Calculations on a 2D form of Ni2P2As3F3 [Cm, monoclinic] (2 layers) with DFT (LDA) (remark: doubtful) yield a work function Φ of 4.9 eV.

With rSCAN, we obtain for hcp Mg(0001) (10.3 Å film) a work function Φ of 3.9 eV. When it is measured, the work function is 3.84 eV (hcp, (0001) face).

With DFT (LDA), we obtain for a slab cut parallel to the (101) plane of TiSb2 (about 11 Å thick) a work function Φ of 4.5 eV.

Calculations on hexagonal NbSi2(0001) (8.8 Å film) with DFT-PBE yield a work function Φ of 4.1 eV. In the lab, NbSi2 (P6222) shows a work function of 4.2 eV.

Calculations on Sb replacing Te (Sb_{Te}) in a sheet of B2CTe (11.1% Sb) with DFT-PBEsol (remark: doubtful) yield a work function Φ of 3.2 eV.

Calculations on FeNiGe2(010) [Pmn21, orthorhombic] (16.4 Å film) with DFT-PBEsol (remark: doubtful) yield a work function Φ of 4.8 eV.

Calculations on I replacing S (I_{S}) in a sheet of ordered AlTe0.5Se0.25S0.25 (1 in 4) with PBE+rVV10L yield a work function Φ of 3.8 eV.

With DFT (r2SCAN), we obtain for TiNbGeSi3(100) [C2, monoclinic] (8.4 Å film) a work function Φ of 4.3 eV.

With DFT (r2SCAN), we obtain for PtNiSi2(010) [Pmc21, orthorhombic] (17.6 Å film) a work function Φ of 4.7 eV.

Calculations on TiSi(010) [Cmmm, orthorhombic] (8.4 Å film) with DFT-PBEsol yield a work function Φ of 3.4 eV.

Calculations on a slab cut parallel to the (100) plane of InSb (about 8 Å thick) with DFT-PBE yield a work function Φ of 4.4 eV.

With DFT-PBE, we obtain for a 2D form of PbGeCTe [P3m1, trigonal] (3 layers) (remark: doubtful) a work function Φ of 4.1 eV.

With DFT-PBEsol, we obtain for MgCu2SnSe4(100) [C2/m, monoclinic] (12.6 Å film) a work function Φ of 5.6 eV.

With DFT-PBEsol, we obtain for Al2CTe(11-20) [R3m, rhombohedral] (16.3 Å film) a work function Φ of 4.5 eV.

With DFT-PBEsol, we obtain for B20 CoSi(001) [P213, cubic] (4.4 Å film) a work function Φ of 4.7 eV. In the lab, CoSi (P213) shows a work function of 4.87 eV (polycrystal).

Calculations on WMnCo2P2(100) [Pmn21, orthorhombic] (3.5 Å film) with DFT-PBEsol yield a work function Φ of 4.8 eV.

With DFT (r2SCAN), we obtain for bcc V(110) (12.7 Å film) a work function Φ of 4.8 eV. In experiments on V (Im-3m), the work function is 4.11 eV (mean of literature values).

With DFT (LDA), we obtain for the (110) surface of antifluorite Mg2Sn [Fm-3m] (7.1 Å film) a work function Φ of 4.3 eV.

Calculations on W2MoGeSi5(010) [Cm, monoclinic] (4.6 Å film) with DFT (r2SCAN) yield a work function Φ of 4.6 eV.

Calculations on Ti2Mo2CN3(100) [Imm2, orthorhombic] (4.3 Å film) with DFT (r2SCAN) yield a work function Φ of 3.8 eV.

With DFT (r2SCAN), we obtain for face-centered cubic La(001) (7.7 Å film) a work function Φ of 2.7 eV. When La (P63/mmc) is measured, the work function is 3.4 eV.

Calculations on a (110) film of LaSe (about 8 Å thick) with DFT (LDA) yield a work function Φ of 2.8 eV.

Calculations on a 2D form of TaWS4 with WC yield a work function Φ of 5.9 eV.

With DFT-PBEsol, we obtain for AgCuAl2(110) [P4mm, tetragonal] (5.9 Å film) a work function Φ of 4.5 eV.